Calculated properties

Calculations on a Ge_Si center in ZnSiSb2 (#160) (site fraction 1/13) with r2SCAN (remark: doubtful: it includes the strain energy of another functional's geometry) yield a ΔE_sub of -0.24 eV.
Calculations on LiC (#71) with r2SCAN yield a unit-cell edge length a of 3.607 Å, a lattice parameter b of 4.814 Å and a lattice parameter c of 5.351 Å. As measured, LiC (Immm) has a = 3.656, b = 4.834, c = 5.442 Å (single crystal, powder X-ray diffraction, on the paper's own axes).
Calculations on the (110) facet of RbAuO (#139) (14.0 Å thick film) with HSE06@PBE yield a calculated min. direct gap of 2.914 eV.
With HSE06, we obtain for InGa3TeSe3 (#156) a calculated maximum bandgap in the neighbourhood of the Fermi energy of 0.530 eV and a calculated energy of the lowest unoccupied state relative to the highest occupied state of 0.530 eV.
Calculations on the (010) facet of NiSi (#59) (11.4 Å thick film) with vdW-DF2 yield a workfunction of 4.86 eV. In the lab, NiSi (Pnma) shows a work function of 4.82 eV.
Calculations on a 2D slab of SnO (#31) (1-layer slab) with r2SCAN+rVV10 yield an electron affinity χ of 2.80 eV. Experiment gives SnO (P4/nmm) an electron affinity of 3.8 eV (printed film about 4 nm thick, UPS).
Calculations on the (001) facet of Pt2Mo-type VNi2 (11.3 Å thick film) with PBEsol yield a surface energy per unit area of 3.11 J m-2.
With PET-OMat-S (machine-learned potential), we obtain for the (11-20) facet of AlB2-type ScB2 (#191) (10.9 Å thick film) a surface energy per unit area of 2.85 J m-2.
Calculations on the (11-20) facet of hexagonal La2O2S (10.2 Å thick film) with PBE+D3 yield an ionization energy of 4.02 eV.
Calculations on a 2D slab of B2CTe (#156) (1-layer slab) with MS2 (remark: doubtful) yield a workfunction of 3.11 eV.
With PBEsol, we obtain for the (010) facet of In2GaP3 (#44) (12.1 Å thick film) an ionization energy of 5.08 eV.
With LDA, we obtain for a 2D slab of VTaTe4 (#10) (1-layer slab) a total magnetic moment per atom of 0.18 μB/atom.